Within DFT (PBEsol), SnAg$_2$BeS$_4$ (space group I$\bar{4}$, tetragonal) is found to have a bulk modulus of 71 GPa.
Within hybrid DFT (HSE06), GaPt$_2$TiSr (space group I$\bar{4}$m2, tetragonal) ((001) in-plane biaxial strain of -0.5%) (remark: without LO-TO splitting) is found to have a highest zone-center phonon of 240 cm-1.
Within vdW-DF3-opt2, ordered MgTe$_{0.75}$S$_{0.25}$ (space group P$\bar{4}$3m, cubic) is found to have a formation energy of -1.02 eV/atom.
Ga5Al2PAs6 (space group R3m) was studied in GW (G0W0@HSE06), where its theoretical band gap equals 2.03 eV.
Within DFT (r2SCAN), Ti$_2$AuAs$_3$ (space group P$\bar{4}$m2, tetragonal) is found to have a lowest optical phonon at the zone centre (negative if imaginary) of 59.56 cm⁻¹.
Within DFT (PBEsol), ordered GaAlTe$_{1.5}$S$_{0.5}$Se (space group P1, triclinic) is found to have a highest zone-centre vibration of the computed cell of 450.4 cm⁻¹ and an energy of mixing from GaAlS2Se and GaAlTe2Se in the Cm structure of 12.18 meV/atom.
Within PET-OMAD-S (machine-learned potential), AuKRbSb (space group P2$_1$/m, monoclinic) is found to have a formation energy of -0.46 eV/atom.
Within r²SCAN+rVV10, ordered Hf$_{0.5}$Zr$_{0.5}$Se$_{1.5}$Te$_{0.5}$ (space group P3m1, trigonal) (+2% biaxial strain parallel to (0001), zero out-of-plane strain) is found to have an energy relative to the unstrained cell of 8.216 meV/atom and a mean in-plane stress, positive in tension of 2.365 GPa.
Within RPA@r²SCAN, SiS$_2$ (space group I4/mcm, tetragonal) is found to have a formation energy of 0.16 eV/atom. Experimentally, SiS2 (Ibam) has a formation enthalpy of -250 kJ/mol (298 K, thermochemical tables).
Within PET-OMAD-S (machine-learned potential), ordered Cd$_{0.25}$Zn$_{0.75}$Se (space group R3m, rhombohedral) ((11$\bar{2}$0) in-plane biaxial strain of +1.2%) (remark: without LO-TO splitting) is found to have a highest zone-center phonon of 227 cm-1.
ordered Mg$_{0.5}$Hg$_{0.5}$Te$_{0.5}$Se$_{0.5}$ (space group Cm, monoclinic) was studied in SevenNet-0 (machine-learned potential), where its bulk modulus equals 39 GPa.
Within DFT (PBEsol), Sn$_2$AgCuSc$_2$S$_6$ (space group Cm, monoclinic) is found to have a volume of 20.4 Å³/atom.
K$_3$Rb$_3$OTe$_2$ (space group Fmm2, orthorhombic) was studied in DFT (PBEsol), where its electron effective mass equals 0.26 m_e.
Within BEEF-vdW, Ru$_2$W$_2$Ta (space group I4/mmm, tetragonal) is found to have a volume of 16.0 Å³/atom.
HgCN$_2$ (space group P2$_1$/c, monoclinic) ((010) in-plane biaxial strain of -3%) was studied in CAM-B3LYP, where its theoretical band gap equals 6.02 eV.
Within DFT (r2SCAN), InFeF6 (space group P-1) is found to have a largest spin moment on one atom of 4.190 μB.
Cu$_2$AuLa$_3$ (space group P4/mmm, tetragonal) (cell parameters taken from La$_3$AuZn$_2$) was studied in DFT (r2SCAN), where its theoretical band gap equals 0.00 eV.
AgSr$_2$O$_2$Br (space group R$\bar{3}$m, rhombohedral) was studied in DFT (r2SCAN), where its formation energy equals -2.22 eV/atom.
Within DFT (r2SCAN), NiRhNb (space group I4mm, tetragonal) is found to have a theoretical band gap of 0.00 eV.
Within SOGGA, ordered Hf$_{0.5}$Ti$_{0.5}$S$_2$ (space group C2/c, monoclinic) is found to have a hole mass (harmonic mean over directions) of 0.609 m_e.
Within DFT (PBEsol), Zn$_2$MgO$_3$ (space group I4/mmm, tetragonal) (at a pressure of 3 GPa) is found to have a lowest optical phonon at the zone centre (negative if imaginary) of 125.6 cm⁻¹, a mean lattice thermal conductivity at 300 K of 15.09 W/(m K), a lattice thermal conductivity across the c axis at 300 K of 16.38 W/(m K) and a mean lattice thermal conductivity at 300 K with a single isotope of each element of 15.33 W/(m K).
Within AM05, Bi$_6$Ag$_3$PtNi$_2$ (space group R$\bar{3}$, rhombohedral) ((0001) in-plane biaxial strain of +1%) is found to have a density of states within about 0.4 eV of the Fermi level of 0.419 states/eV per atom.
Within PET-OMat-S (machine-learned potential), AlTlS$_2$ (space group I4/mcm, tetragonal) is found to have a lowest optical phonon at the zone centre (negative if imaginary) of -50.40 cm⁻¹.
Within HSE06+BSE, NbSc$_2$LiO$_6$ (space group R3, rhombohedral) is found to have a binding energy of the lowest direct exciton of 1.134 eV, an energy of the lowest bright exciton of 4.606 eV and a refractive index at 589 nm with excitons of 2.215.